Relaxed structures from a DFT study of interstitial Mn in As2Se3 (P21/c)

They can include metastable forms and reference structures, such as a clean host or a free molecule. Learned potentials proposed many of the starting structures, and made any amorphous part.

A periodic cell (As24MnSe36, charge -2, atomic moments summing to 3.5 μB), relaxed in DD-RSH-CAM with forces of up to 0.13 eV/Å left:
61
Lattice="0 9.9959 0 0.1042 0 12.0943 12.9675 0 0.0064" pbc="T T T"
As 8.309 6.739 0.156
As 4.027 6.328 0.259
Mn 1.623 7.593 0.553
Se 4.596 8.522 1.077
Se 8.908 8.796 1.177
Se 6.162 2.011 1.495
Se 1.944 2.064 1.528
Se 10.51 2.08 1.497
Se 12.852 9.206 1.458
Se 10.977 5.942 1.746
Se 2.518 5.61 1.853
Se 6.875 5.904 1.911
As 6.128 7.986 2.824
As 10.478 8.068 2.838
As 1.495 8.713 3.017
As 4.819 3.042 3.221
As 0.594 3.1 3.234
As 9.114 3.067 3.203
Se 4.247 0.959 4.229
Se 8.568 0.971 4.209
Se 12.84 1.08 4.317
Se 4.699 7.038 4.526
Se 8.983 6.992 4.496
Se 0.39 7.142 4.48
Se 2.14 3.821 4.913
Se 6.382 3.793 4.881
Se 10.609 3.92 4.864
As 2.735 1.765 5.93
As 7.029 1.751 5.89
As 11.311 1.919 5.939
As 10.34 8.139 6.127
As 6.062 8.155 6.186
As 1.635 8.27 6.17
Se 11.018 6.153 7.208
Se 6.609 6.156 7.313
Se 2.33 6.29 7.254
Se 4.081 2.909 7.583
Se 8.368 2.889 7.555
Se 12.704 2.988 7.591
Se 12.938 9.122 7.725
Se 8.837 8.965 7.849
Se 4.548 9.102 7.795
As 12.549 7.059 8.84
As 8.279 6.893 8.879
As 3.722 7.202 9.011
As 11.401 1.823 9.259
As 2.688 1.88 9.288
As 7.016 1.866 9.27
Se 10.715 3.905 10.194
Se 6.413 3.953 10.246
Se 2.156 4 10.27
Se 2.234 8.52 10.266
Se 6.958 7.861 10.643
Se 11.176 7.899 10.605
Se 8.563 1.126 10.941
Se 12.937 1.168 10.942
Se 4.215 1.106 10.963
As 4.898 3.162 11.945
As 9.235 3.184 11.921
As 0.66 3.229 11.989
As 12.427 6.309 11.962

A periodic cell (As24MnSe36, charge -1, atomic moments summing to 2.9 μB), relaxed in DD-RSH-CAM:
61
Lattice="0 9.9959 0 0.1042 0 12.0943 12.9675 0 0.0064" pbc="T T T"
As 8.23 6.762 0.161
As 4.054 6.29 0.282
Mn 1.63 7.398 0.547
Se 4.544 8.511 1.072
Se 8.866 8.813 1.163
Se 12.918 9.086 1.347
Se 1.919 2.018 1.51
Se 6.197 1.993 1.49
Se 10.524 2.092 1.489
Se 10.912 5.914 1.827
Se 6.844 5.941 1.948
Se 2.613 5.574 1.951
As 6.075 8.027 2.841
As 10.41 8.046 2.827
As 1.51 8.618 3.006
As 4.843 3.021 3.21
As 0.598 3.089 3.22
As 9.13 3.075 3.2
Se 4.261 0.942 4.221
Se 8.577 0.98 4.197
Se 12.859 1.059 4.283
Se 8.969 7.05 4.528
Se 0.343 7.15 4.503
Se 4.663 7.067 4.548
Se 2.15 3.801 4.894
Se 6.391 3.793 4.872
Se 10.649 3.902 4.854
As 2.754 1.753 5.921
As 7.05 1.759 5.89
As 11.332 1.895 5.924
As 6.013 8.198 6.21
As 10.345 8.202 6.159
As 1.637 8.277 6.173
Se 11.029 6.2 7.209
Se 2.282 6.272 7.239
Se 6.609 6.182 7.286
Se 8.395 2.917 7.538
Se 4.109 2.915 7.558
Se 12.729 3.009 7.551
Se 12.965 9.151 7.748
Se 4.494 9.095 7.843
Se 8.833 8.993 7.876
As 12.572 7.078 8.84
As 8.248 6.909 8.874
As 3.687 7.152 9.002
As 2.739 1.886 9.27
As 7.052 1.885 9.256
As 11.416 1.916 9.251
Se 6.442 3.96 10.247
Se 10.734 3.985 10.221
Se 2.2 3.994 10.268
Se 2.191 8.411 10.319
Se 6.911 7.876 10.634
Se 11.14 7.939 10.597
Se 4.266 1.097 10.938
Se 8.617 1.153 10.916
Se 12.948 1.206 10.929
As 4.936 3.143 11.941
As 9.239 3.201 11.932
As 0.698 3.223 11.978
As 12.285 6.36 11.985

A periodic cell (As24MnSe36, atomic moments summing to 3.4 μB), relaxed in DD-RSH-CAM with forces of up to 0.17 eV/Å left:
61
Lattice="0 9.9959 0 0.1042 0 12.0943 12.9675 0 0.0064" pbc="T T T"
As 8.217 6.748 0.149
Mn 1.609 7.387 0.101
As 4.033 6.491 0.442
Se 4.555 8.654 1.187
Se 8.845 8.803 1.151
Se 6.168 2.039 1.493
Se 10.514 2.053 1.49
Se 1.904 2.229 1.507
Se 0.293 8.996 1.468
Se 10.933 5.947 1.826
Se 6.819 5.939 1.93
Se 2.377 5.933 2.114
As 10.397 8.073 2.816
As 6.157 8.031 2.881
As 1.781 8.163 3.065
As 9.124 3.03 3.208
As 0.503 3.125 3.25
As 4.832 3.055 3.228
Se 8.54 0.936 4.188
Se 4.206 0.973 4.204
Se 12.86 1.019 4.208
Se 9.005 7.016 4.5
Se 4.775 7.019 4.559
Se 0.309 7.075 4.618
Se 2.057 3.811 4.938
Se 6.391 3.771 4.894
Se 10.64 3.807 4.887
As 7.035 1.724 5.895
As 2.716 1.764 5.927
As 11.342 1.777 5.903
As 6.139 8.177 6.182
As 10.327 8.195 6.168
As 1.633 8.267 6.23
Se 11.003 6.172 7.198
Se 6.637 6.148 7.281
Se 2.355 6.275 7.25
Se 8.4 2.867 7.538
Se 4.073 2.942 7.556
Se 12.7 2.91 7.556
Se 4.614 9.133 7.756
Se 12.932 9.12 7.761
Se 8.809 8.968 7.882
As 12.511 7.047 8.835
As 8.243 6.881 8.896
As 3.848 7.189 8.906
As 11.387 1.827 9.271
As 7.022 1.892 9.261
As 2.703 1.954 9.285
Se 2.377 8.564 10.132
Se 10.724 3.919 10.201
Se 6.469 3.993 10.243
Se 2.08 4.057 10.254
Se 6.89 7.863 10.635
Se 11.082 7.954 10.574
Se 8.566 1.135 10.927
Se 4.233 1.194 10.965
Se 12.938 1.167 10.972
As 0.575 3.246 11.948
As 4.947 3.228 11.944
As 9.233 3.171 11.936
As 12.222 6.364 11.935

A periodic cell (As24MnSe36, charge +1, atomic moments summing to 4.2 μB), relaxed in DD-RSH-CAM with forces of up to 0.18 eV/Å left:
61
Lattice="0 9.9959 0 0.1042 0 12.0943 12.9675 0 0.0064" pbc="T T T"
As 3.794 6.552 0.206
As 12.447 6.721 0.162
As 8.069 6.753 0.175
Se 4.397 8.723 1.112
Se 8.738 8.788 1.185
Se 1.977 2.191 1.436
Se 0.146 8.759 1.357
Se 6.202 2.091 1.462
Se 10.537 2.064 1.464
Se 2.28 5.858 1.903
Se 6.524 6.027 1.891
Se 10.934 5.99 1.867
As 5.949 8.123 2.878
As 10.27 8.068 2.869
As 1.774 7.994 2.957
As 0.459 3.003 3.211
As 4.862 3.082 3.205
As 9.192 3.066 3.196
Se 12.911 0.885 4.169
Se 4.247 0.98 4.164
Se 8.592 0.983 4.192
Se 0.357 7.041 4.635
Se 4.627 7.088 4.598
Se 8.93 7.054 4.585
Se 2.009 3.777 4.846
Se 10.801 3.78 4.833
Se 6.416 3.815 4.871
As 2.707 1.741 5.845
As 11.388 1.727 5.865
As 7.075 1.782 5.886
As 1.719 8.233 6.248
As 10.307 8.209 6.22
As 5.994 8.264 6.227
Se 2.424 6.187 7.223
Se 6.6 6.206 7.249
Se 10.966 6.172 7.226
Se 4.071 2.921 7.465
Se 8.435 2.941 7.531
Se 12.754 2.912 7.492
Se 0.181 8.998 7.93
Se 8.794 9.012 7.913
Se 4.473 9.087 7.935
As 3.995 6.939 8.845
As 8.19 6.924 8.901
As 12.532 6.892 8.883
As 2.638 1.949 9.121
As 7.089 1.914 9.241
As 11.406 1.896 9.197
Se 6.413 3.997 10.236
Se 10.853 3.983 10.208
Se 2.167 4.098 10.188
Se 2.429 7.641 10.625
Se 6.838 7.927 10.627
Se 11.193 7.891 10.637
Se 4.205 1.146 10.729
Se 8.646 1.192 10.902
Se 12.936 1.27 10.984
As 4.915 3.231 11.94
As 9.303 3.23 11.912
As 0.679 3.393 11.891
Mn 2.166 9.897 11.991

A periodic cell (As24MnSe36, charge +2, atomic moments summing to 4.7 μB), relaxed in DD-RSH-CAM with forces of up to 0.10 eV/Å left:
61
Lattice="0 9.9959 0 0.1042 0 12.0943 12.9675 0 0.0064" pbc="T T T"
Mn 2.261 9.904 0.108
As 3.83 6.611 0.218
As 8.084 6.772 0.184
As 12.422 6.774 0.178
Se 4.506 8.713 1.11
Se 8.701 8.815 1.2
Se 0.144 8.779 1.331
Se 1.956 2.239 1.447
Se 6.194 2.052 1.456
Se 10.555 2.071 1.464
Se 2.307 5.9 1.931
Se 6.557 5.988 1.9
Se 10.925 6.031 1.89
As 6.016 8.06 2.931
As 10.242 8.104 2.88
As 1.744 7.962 2.979
As 0.427 3.036 3.24
As 4.859 3.077 3.201
As 9.211 3.08 3.191
Se 12.905 0.906 4.176
Se 4.23 0.984 4.155
Se 8.603 0.995 4.173
Se 4.637 7.076 4.623
Se 8.918 7.072 4.598
Se 0.336 7.045 4.661
Se 10.811 3.79 4.839
Se 2.003 3.799 4.853
Se 6.416 3.807 4.856
As 2.702 1.759 5.839
As 11.389 1.733 5.87
As 7.091 1.776 5.873
As 10.291 8.238 6.232
As 6.001 8.276 6.245
As 1.718 8.243 6.267
Se 2.419 6.199 7.246
Se 10.967 6.202 7.239
Se 6.587 6.212 7.259
Se 8.465 2.939 7.505
Se 12.76 2.918 7.494
Se 4.079 2.95 7.451
Se 0.188 9.02 7.943
Se 8.781 9.012 7.935
Se 4.479 9.088 7.936
As 4.012 6.945 8.849
As 8.185 6.92 8.91
As 12.523 6.926 8.898
As 2.666 2.016 9.132
As 7.137 1.908 9.22
As 11.418 1.906 9.211
Se 6.449 3.978 10.214
Se 10.869 3.99 10.217
Se 2.123 4.082 10.176
Se 6.835 7.922 10.636
Se 11.189 7.945 10.647
Se 2.485 7.713 10.66
Se 4.278 1.204 10.772
Se 8.677 1.192 10.899
Se 12.974 1.228 10.975
As 4.955 3.213 11.922
As 9.316 3.23 11.915
As 0.61 3.329 11.884

A periodic cell (As24MnSe36, charge +3, atomic moments summing to 4 μB), relaxed in DD-RSH-CAM:
61
Lattice="0 9.9959 0 0.1042 0 12.0943 12.9675 0 0.0064" pbc="T T T"
Mn 2.269 9.903 0.11
As 3.842 6.605 0.228
As 8.083 6.766 0.197
As 12.427 6.777 0.181
Se 4.515 8.713 1.112
Se 8.674 8.813 1.228
Se 10.559 2.079 1.446
Se 1.941 2.216 1.426
Se 0.147 8.778 1.354
Se 6.186 2.054 1.452
Se 2.304 5.881 1.925
Se 6.554 5.973 1.904
Se 10.915 6.015 1.875
As 6.016 8.049 2.929
As 10.242 8.086 2.875
As 1.758 7.939 2.982
As 4.837 3.058 3.2
As 9.242 3.079 3.194
As 0.384 2.983 3.27
Se 12.896 0.848 4.202
Se 4.215 0.966 4.154
Se 8.643 1.002 4.186
Se 4.614 7.078 4.616
Se 8.928 7.06 4.612
Se 0.338 7.046 4.676
Se 1.979 3.779 4.847
Se 6.407 3.795 4.844
Se 10.921 3.776 4.789
As 2.688 1.741 5.839
As 11.402 1.722 5.896
As 7.094 1.766 5.863
As 10.286 8.247 6.239
As 5.989 8.288 6.217
As 1.728 8.257 6.266
Se 10.977 6.216 7.249
Se 2.436 6.215 7.256
Se 6.487 6.227 7.301
Se 4.077 2.943 7.433
Se 8.453 2.949 7.485
Se 12.781 2.913 7.5
Se 0.2 9.038 7.942
Se 8.743 9.007 7.921
Se 4.488 9.144 7.912
As 4.052 6.997 8.821
As 8.156 6.923 8.907
As 12.54 6.945 8.902
As 2.653 2.041 9.132
As 7.139 1.927 9.225
As 11.415 1.914 9.213
Se 6.455 3.989 10.232
Se 10.874 4.002 10.214
Se 2.127 4.099 10.185
Se 6.828 7.919 10.65
Se 4.283 1.208 10.744
Se 2.502 7.732 10.689
Se 11.196 7.949 10.654
Se 8.7 1.198 10.875
Se 12.97 1.23 10.968
As 4.944 3.215 11.924
As 9.313 3.242 11.901
As 0.604 3.332 11.88
